{"compound": "ordered In₀.₇₅Ga₀.₂₅P", "space_group": "R3m", "system": "+1.5% uniaxial strain along [0001]", "method": "GGA-PBEsol", "average volume per atom [Å3/atom]": 24.3}
{"compound": "ZnTe", "space_group": "F-43m", "method": "LDA", "average volume per atom [Å3/atom]": 27.3, "measured": "volume = 28.22 Å³/atom (diffraction)"}
{"compound": "MoHf₂N₃", "space_group": "P3̄m1", "system": "+1.2% biaxial strain in the (0001) plane", "method": "r²SCAN", "average volume per atom [Å3/atom]": 11.2}
{"compound": "Ga₃PAs₂", "space_group": "Cc", "system": "+2.25% biaxial strain in the (010) plane", "method": "r²SCAN", "average volume per atom [Å3/atom]": 22.6}
{"compound": "V₄Cd₂O₉F₂", "space_group": "Cm", "method": "PBE+U", "average volume per atom [Å3/atom]": 12.4}
{"compound": "ordered Sn₀.₂₅Ge₀.₇₅O₂", "space_group": "Cmmm", "system": "-4.5% uniaxial strain along [001]", "method": "rigid-ion Morse (force field)", "average volume per atom [Å3/atom]": 9.8}
{"compound": "CsTlCl3", "space_group": "Fm-3m", "system": "+2% uniaxial strain along [110]", "method": "LDA", "average volume per atom [Å3/atom]": 32.0}
{"compound": "VTiHf₂N₄", "space_group": "Cmmm", "system": "+2% biaxial strain in the (001) plane", "method": "GGA-PBEsol", "average volume per atom [Å3/atom]": 10.6}
{"compound": "BiLiF₆", "space_group": "R3̄", "method": "MACE-MPA-0 (machine-learned potential)", "average volume per atom [Å3/atom]": 15.4, "measured": "volume = 13.55 Å³/atom (diffraction)"}
{"compound": "ordered Na₀.₅Li₀.₅NbO₃", "space_group": "R3", "system": "-2% uniaxial strain along [0001]", "method": "GGA-PBEsol", "average volume per atom [Å3/atom]": 11.2}
{"compound": "NiCrSe₂", "space_group": "P3̄m1", "system": "+0.8% uniaxial strain along [1-100]", "method": "PET-OMat-S (machine-learned potential)", "average volume per atom [Å3/atom]": 16.8}
{"compound": "cristobalite-type BPO₄", "system": "+1% uniaxial strain along [100]", "method": "r²SCAN", "average volume per atom [Å3/atom]": 10.6, "measured": "unstrained BPO4 (I-4): volume = 10.38 Å³/atom (diffraction)"}
{"compound": "NiCo₂Si₆", "space_group": "P3̄m1", "method": "PET-OMat-S (machine-learned potential)", "average volume per atom [Å3/atom]": 12.9}
{"compound": "Co₄Mn₄CN", "space_group": "P4/mmm", "method": "LDA", "remark": "doubtful", "average volume per atom [Å3/atom]": 9.6}
{"compound": "Al₂BiLaO₆", "space_group": "P4/nbm", "method": "MACE-MPA-0 (machine-learned potential)", "average volume per atom [Å3/atom]": 11.2}
{"compound": "Ti₂ZrN₃", "space_group": "C2/m", "method": "CHGNet 0.3.0 (machine-learned potential)", "average volume per atom [Å3/atom]": 10.5}
{"compound": "Pt2SSe3", "space_group": "Cm", "system": "+0.8% biaxial strain in the (100) plane", "method": "LDA", "average volume per atom [Å3/atom]": 18.9}
{"compound": "ordered NiP₀.₅As₀.₅", "space_group": "P6̄m2", "system": "+3% biaxial strain in the (0001) plane", "method": "BLYP", "average volume per atom [Å3/atom]": 15.0}
{"compound": "Cu₂AgNi", "space_group": "P2", "system": "+1.5% biaxial strain in the (001) plane", "method": "SevenNet-0 (machine-learned potential)", "average volume per atom [Å3/atom]": 13.4}
{"compound": "TiAl2", "space_group": "Cmmm", "system": "+1.5% uniaxial strain along [001]", "method": "GGA-PBE", "average volume per atom [Å3/atom]": 16.1, "measured": "unstrained TiAl2 (Cmmm): volume = 16.09 Å³/atom (diffraction)"}
{"compound": "cubic LiI", "system": "-1% biaxial strain in the (001) plane", "method": "MACE-MPA-0+D3(BJ) (machine-learned potential)", "average volume per atom [Å3/atom]": 25.2, "measured": "unstrained LiI (Fm-3m): volume = 27.00 Å³/atom (diffraction)"}
{"compound": "ordered Sn₀.₅Si₀.₅O₂", "space_group": "Cmmm", "method": "r²SCAN", "average volume per atom [Å3/atom]": 9.8}
{"compound": "InNa3Se2", "space_group": "Pmmm", "system": "at 2 GPa", "method": "r²SCAN", "remark": "doubtful: the k-mesh, or the interpolation on it, may be too coarse", "average volume per atom [Å3/atom]": 28.8}
{"compound": "TiFe₂O₅", "space_group": "Cmcm", "system": "-1.5% biaxial strain in the (100) plane", "method": "GGA-PBEsol", "average volume per atom [Å3/atom]": 11.1, "measured": "unstrained TiFe2O5 (Cmcm): volume = 11.32 Å³/atom (diffraction)"}